Ca2PtO4 (calcium platinum oxide) [Cmmm]
functional: MACE-MPA-0 (machine-learned potential)
lowest zone-center optical phonon frequency (negative if imaginary): 115.5 cm⁻¹

ZrPd2O6 (zirconium palladium oxide) [P-31m], +0.5% uniaxial strain along [1-100]
functional: r²SCAN
total energy per atom referenced to zero strain: 0.193 meV per atom
uniaxial normal stress (compression negative): 1.097 GPa

RuPtNiAl3 [P4mm]
functional: r²SCAN
ρ × λ parallel to the c axis: 32.68 10⁻¹⁶ Ω m²

Cu2HgPbTe4 (copper mercury lead telluride) [I-42m]
functional: r²SCAN
remark: without LO-TO splitting
highest Γ-point phonon frequency: 162 cm⁻¹

ordered Cs0.2Na0.8H [C2/m]
functional: PBEsol
B_0: 15 GPa

Mg-Zr-Ir compound Mg3ZrIr4 [P4/mmm]
functional: rev-vdW-DF2
computed energy gap: 0.00 eV

monoclinic SiAs [C2/m], at 3 GPa
functional: HSE06+D3(BJ)
lowest zone-center optical phonon frequency (negative if imaginary): 69.43 cm⁻¹

GaAl2N3 (gallium aluminum nitride) [I-4m2], -1% biaxial strain in the (001) plane
functional: LDA
remark: doubtful
m_h* (harmonic average over directions): 0.634 m₀

AlGaS2Se [Cm], +1% biaxial strain in the (100) plane
functional: r²SCAN
remark: without LO-TO splitting
highest Γ-point phonon frequency: 495 cm⁻¹

Ba2Zn2SiPb [P-6m2], +0.75% shear strain between [1-100] and [11-20]
functional: PBEsol
lowest zone-center optical phonon frequency (negative if imaginary): 28.19 cm⁻¹

zirconium(IV) molybdate (ZrMo2O8) [C2/c], -1.6% uniaxial strain along [010]
functional: r²SCAN
average volume per atom: 13.0 Å^3/atom
lab value: unstrained ZrMo2O8 (C2/c): volume 13.00 Å³/atom (diffraction)

CaLaAgS3 (calcium lanthanum silver sulfide) [P2_1/m]
functional: PET-OMat-S (machine-learned potential)
Hill shear modulus: 29.44 GPa
E_Hill: 74.78 GPa
Hill-averaged Poisson ratio: 0.270
polycrystalline P-wave velocity: 4.575 km s⁻¹
polycrystalline shear wave velocity: 2.568 km s⁻¹
Debye temperature from elastic constants: 296.0 K